First-principles data

Mg2HfZrO6 (space group P4/mmm)
functional: LDA
remark: doubtful: it includes the strain energy of another functional's geometry
E_f: -2.99 eV/atom

ZrSi2N4 (space group P21/m)
functional: GGA-PBEsol
E_f: -1.23 eV/atom

wurtzite InN (space group P63mc)
functional: PBE+D4
remark: doubtful: it includes the strain energy of another functional's geometry
E_f: -0.04 eV/atom
experiment: formation enthalpy -4.6 kcal/mol, or -0.0997 eV/atom (wurtzite, 298 K)

HfZr2GeO8 (space group Pmm2)
functional: GGA-PBEsol
E_f: -2.99 eV/atom

Si5C3Ge2 (space group R3m)
functional: PBE+D3
remark: doubtful: it includes the strain energy of another functional's geometry
E_f: 0.27 eV/atom

Cr4MoGe3 (space group I4/mcm)
functional: GGA-PBE
E_f: 0.04 eV/atom

CoCrGe2 (space group P21)
functional: vdW-DF2
remark: doubtful: it includes the strain energy of another functional's geometry
E_f: 0.35 eV/atom

Li2ClF (space group P4/mmm)
functional: GGA-PBE
E_f: -2.24 eV/atom

HfTi2C3 (space group I4/mmm)
functional: GGA-PBEsol
remark: doubtful: it includes the strain energy of another functional's geometry
E_f: -0.87 eV/atom

InScO3 (space group C2/m)
functional: GGA-PBE
E_f: -2.49 eV/atom

TaSiC2 (space group P63mc)
functional: LDA
remark: doubtful: it includes the strain energy of another functional's geometry
E_f: 0.11 eV/atom

gamma-InSe (space group R3m)
functional: PBE+D3(BJ)
E_f: -0.48 eV/atom
experiment: formation enthalpy -118 kJ/mol, or -0.611 eV per atom (at 298 K)

octalithium stannate (space group P63cm)
functional: GGA-PBE
remark: doubtful: it includes the strain energy of another functional's geometry
E_f: -1.76 eV/atom

W3TeO12 (space group Pmmm)
functional: GGA-PBE
remark: doubtful
E_f: -1.73 eV/atom

Mg3Zn5O8 (space group P3m1), P3m1 order with 38% unlike pairs
functional: MACE-MPA-0+D3(BJ) (machine-learned potential)
E_f: -2.05 eV/atom

NaTe2O6 (space group Fd-3m)
functional: SevenNet-0 (machine-learned potential)
E_f: -1.10 eV/atom

InGa2P3 (space group P63mc)
functional: GGA-PBE
E_f: -0.32 eV/atom

Hf2Pd3AlCl2 (space group I-4m2)
functional: optB88-vdW
remark: doubtful: it includes the strain energy of another functional's geometry
E_f: -0.97 eV/atom

Pt3NiGeSi3 (space group Pm)
functional: r2SCAN+rVV10
remark: doubtful: it includes the strain energy of another functional's geometry
E_f: -0.59 eV/atom

Ba2TiNbO6 (space group P4/mmm)
functional: SevenNet-0 (machine-learned potential)
E_f: -2.97 eV/atom

HfNiSi4 (space group R-3m)
functional: r²SCAN
remark: doubtful: it includes the strain energy of another functional's geometry
E_f: -0.35 eV/atom

Ta2Nb5C7 (space group C2/m)
functional: MACE-MPA-0 (machine-learned potential)
E_f: -0.58 eV/atom

CdZnO2 (space group P3m1)
functional: GGA-PBEsol
E_f: -1.21 eV/atom

half-Heusler ScAuSn
functional: WC
E_f: -0.85 eV/atom

HgZnS2 (space group P3m1)
functional: GGA-PBE
remark: doubtful
E_f: -0.46 eV/atom

calcium selenogallate (space group I-4)
functional: GGA-PBE
E_f: -0.97 eV/atom

CuZnO2 (space group Ima2)
functional: SevenNet-0 (machine-learned potential)
E_f: -0.93 eV/atom

Pt2PdNiSi4 (space group Pm)
functional: GGA-PBEsol
remark: doubtful: it includes the strain energy of another functional's geometry
E_f: -0.65 eV/atom

Mg3CdZn2Te6 (space group P3m1)
functional: r²SCAN
remark: doubtful: it includes the strain energy of another functional's geometry
E_f: -0.79 eV/atom

WGa4 (space group Immm)
functional: MACE-MPA-0 (machine-learned potential)
remark: doubtful: it relaxed to a cell whose proportions differ from the given one's by over 8%
E_f: 0.21 eV/atom

PZT 50/50 (space group R3m)
functional: r²SCAN
remark: doubtful: it includes the strain energy of another functional's geometry
E_f: -2.61 eV/atom

TiNbMo2 (space group P2/m)
functional: PET-OMAD-S (machine-learned potential)
E_f: -0.08 eV/atom